Within r2SCAN+U, the (1 1 0) surface plane of Cu<sub>2</sub>Ti<sub>6</sub>O<sub>13</sub> (C2/m) (on: cation) is found to have a CO adsorption energy at a metal or metalloid cation site of -0.59 eV, a H<sub>2</sub>O adsorption energy at a metal or metalloid cation site of -0.94 eV and a CO adsorption energy minus H<sub>2</sub>O adsorption energy on a metal/metalloid cation of 0.35 eV.
Within r2SCAN, CoRuAlSi (P4mm) is found to have a modulus of elasticity in shear of 132 GPa and a Young's modulus of elasticity of 332 GPa.
Within r2SCAN, Ba<sub>4</sub>CuNiTi<sub>2</sub>O<sub>12</sub> (Cm) (remark: the magnetic order is undecided) is found to have a net magnetic moment μ of 0.05 μ_B/atom.
Ca<sub>5</sub>Mg<sub>4</sub>Ge<sub>4</sub> (I4/m) was studied in r2SCAN, where its modulus of elasticity in shear equals 33 GPa and its Young's modulus of elasticity equals 80 GPa.
A neutral Co monovacancy in CoPt<sub>2</sub>Cu (P4/mmm) was studied in r2SCAN, where its change in net spin moment caused by a single vacancy equals 2.78 Bohr magnetons.
Pd3CuS (Cc) was studied in r2SCAN, where its compression modulus equals 144 GPa.
Within PBEsol, LaZn2Ga4 (P-4m2) is found to have an atomic volume of 19.5 Å³ per atom.
TiMo<sub>2</sub>Al (F-43m) was studied in r2SCAN, where its atomic volume equals 15.5 Å³ per atom.
Within r2SCAN+rVV10, Li<sub>4</sub>RhH<sub>5</sub> (I4/m) is found to have an atomic volume of 7.8 Å³ per atom. As measured, Li4RhH5 (Cmcm) has a volume of 7.78 Å³/atom (diffraction).
Within r2SCAN, a neutral O monovacancy in BiRu<sub>2</sub>O<sub>6</sub> (P-31m) (oxygen chemical potential at its upper limit) is found to have a formation enthalpy of 3.04 eV.
Within r2SCAN+rVV10, Tl<sub>2</sub>Ca(CN<sub>2</sub>)<sub>2</sub> (P-3m1) is found to have an atomic volume of 17.6 Å³ per atom.
Ca2ErTaO6 (Pc) was studied in r2SCAN, where its static relative permittivity equals 23.7. In experiments on Ca(Er0.5Ta0.5)O3 (alloy, perovskite, P21/c), the static permittivity is 26 (ceramic, microwave frequency).
ZnInAlO<sub>4</sub> (P2/m) was studied in r2SCAN+rVV10, where its mass density equals 5.79 g/cm^3, its energy relative to competing phases equals 46 meV per atom and its atomization energy per atom equals 5.13 eV atom⁻¹.
BaCa<sub>2</sub>Ru<sub>2</sub>O<sub>7</sub> (Cmc2<sub>1</sub>) was studied in r2SCAN, where its enthalpy of formation equals -2.22 eV atom⁻¹.
The (0 1 0) surface plane of SrLa<sub>2</sub>Ge<sub>2</sub>Si (Cmcm) was studied in r2SCAN, where its r2SCAN E<sub>ads</sub>(N<sub>2</sub>, molecular) equals -1.16 eV.
Within r2SCAN+rVV10, RbKSn2O3 (R-3m) is found to have a calculated smallest direct gap of 1.28 eV.